{"compound": "In₂Al₂As₂SbP", "space_group": "Pm", "system": "(100) in-plane biaxial strain of +2%", "method": "PBE", "energy relative to the unstrained cell [meV/atom]": 5.407, "mean in-plane stress, positive in tension [GPa]": 1.567}
{"compound": "alpha-Co", "method": "LDA", "magnetic moment [μB per atom]": 1.55, "lab value": "saturation moment per atom = 1.72 μB (extrapolated to 0 K)"}
{"compound": "Hf₂Nb₂CrC₅", "space_group": "R3m", "method": "SevenNet-l3i5 (machine-learned potential)", "shear modulus (Hill average) [GPa]": 150.6, "Young's modulus (Hill average) [GPa]": 377.6, "elastic constant C11 [GPa]": 454.5, "elastic constant C12 [GPa]": 150.7, "elastic constant C13 [GPa]": 172.3, "elastic constant C33 [GPa]": 402.7}
{"compound": "ordered Zr₀.₄Hf₀.₆N", "space_group": "R3̄m", "method": "PET-OMat-S (machine-learned potential)", "elastic constant C44 [GPa]": 163.5, "Poisson's ratio (Hill average)": 0.270, "longitudinal speed of sound in a polycrystal [km/s]": 6.194, "transverse speed of sound in a polycrystal [km/s]": 3.476, "elastic Debye temperature [K]": 505.2}
{"compound": "HgMgSeTe", "space_group": "Pmm2", "system": "in the unit cell of HgCdSeTe", "method": "PET-OMAD-S (machine-learned potential)", "remark": "without LO-TO splitting", "highest zone-center phonon [cm⁻¹]": 253}
{"compound": "CoFe₂Ni", "space_group": "Pmm2", "system": "in the unit cell of CoPd₂Ni", "method": "r2SCAN", "magnetic moment [μB per atom]": 2.14}
{"compound": "CuSbTe₂", "space_group": "R3̄m", "method": "PBEsol", "volume [Å³ per atom]": 24.6}
{"compound": "HfTiNbN₃", "space_group": "Imm2", "system": "+4.5% shear deformation between [010] and [100]", "method": "PBE", "calculated band gap [eV]": 0.00}
{"compound": "ordered Ta₀.₅Nb₀.₅C", "space_group": "R3̄m", "method": "r2SCAN", "density of states within about 0.4 eV of the Fermi level [states/eV per atom]": 0.322}
{"compound": "SrCaCu₂Se₄", "space_group": "P4/mmm", "method": "LDA", "density of states within about 0.2 eV of the Fermi level [states/eV per atom]": 0.324}
{"compound": "Ni₅Al₃", "space_group": "Cmmm", "system": "(001)-plane biaxial strain: -3%, cell clamped out of plane", "method": "PBEsol", "mean in-plane stress, positive in tension [GPa]": -14.78}
{"compound": "NbWO₅", "space_group": "I4mm", "method": "PW91", "density of states within about 0.2 eV of the Fermi level [states/eV per atom]": 0.275}
{"compound": "cubic SrTiO₃", "space_group": "Pm3̄m", "system": "+3% [001] uniaxial strain, lateral dimensions fixed", "method": "HSE06", "calculated band gap [eV]": 3.13, "lab value": "unstrained SrTiO3 (perovskite, Pm-3m): band gap = 3.25 eV (indirect)"}
{"compound": "ordered Sn₀.₅Si₀.₅O₂", "space_group": "P2₁", "system": "(010) in-plane biaxial strain of -1.5%", "method": "PBEsol", "electron effective mass [electron masses]": 0.51}
{"compound": "rutile SnO2", "space_group": "P42/mnm", "method": "LDA", "hole mass (harmonic mean over directions) [m_e]": 1.351}
{"compound": "ordered Ge₀.₁₈₇₅Si₀.₈₁₂₅", "space_group": "Cm", "system": "uniaxial strain ∥ [100]: -2%", "method": "PBE", "hole mass (harmonic mean over directions) [m_e]": 0.202, "energy relative to the unstrained cell [meV/atom]": 4.315, "uniaxial stress, positive in tension [GPa]": -3.321}
{"compound": "wurtzite InP", "system": "(0001) in-plane biaxial strain of -1%", "method": "PBE+D3(BJ)", "volume [Å³ per atom]": 25.7, "lab value": "unstrained InP (F-43m): volume = 25.41 Å³/atom (diffraction)"}
{"compound": "ScNbGe₂Te₂", "space_group": "P4mm", "method": "PBEsol", "volume [Å³ per atom]": 20.2}
{"compound": "Ru₂CoSn", "space_group": "Fm3̄m", "method": "MACE-MPA-0 (machine-learned potential)", "formation energy [eV per atom]": 0.12}
{"compound": "K₃RbSeTe₄", "space_group": "Imm2", "method": "LDA", "remark": "doubtful", "electron effective mass [electron masses]": 0.97}
{"compound": "B₂NP", "space_group": "R3m", "system": "(0001) in-plane biaxial strain of -2%", "method": "GFN1-xTB (tight binding)", "energy relative to the unstrained cell [meV/atom]": 11.19, "mean in-plane stress, positive in tension [GPa]": -10.46}
{"compound": "CoNi₂Cu", "space_group": "C2/m", "system": "(001) in-plane biaxial strain of +2%", "method": "r2SCAN", "magnetic moment [μB per atom]": 0.76}
{"compound": "Ni", "space_group": "Fm-3m", "method": "PBEsol", "elastic constant C12 [GPa]": 187.3, "elastic constant C44 [GPa]": 151.6, "largest spin moment on one atom [μB]": 0.662, "Poisson's ratio (Hill average)": 0.297, "longitudinal speed of sound in a polycrystal [km/s]": 6.348, "transverse speed of sound in a polycrystal [km/s]": 3.413, "lab value": "C12 = 154.9 GPa (single crystal, 300 K), C44 = 124.7 GPa (single crystal, 293 K, adiabatic), ordered moment = 0.62 μB (for Ni, neutron scattering), Poisson's ratio = 0.31 (293 K), longitudinal speed of sound = 5.6 km/s (approximate), transverse speed of sound = 3 km/s (isotropic)"}
{"compound": "TaNb₃C₂N₂", "space_group": "Pmm2", "system": "(100) in-plane biaxial strain of -2.25%", "method": "PBE", "volume [Å³ per atom]": 10.6}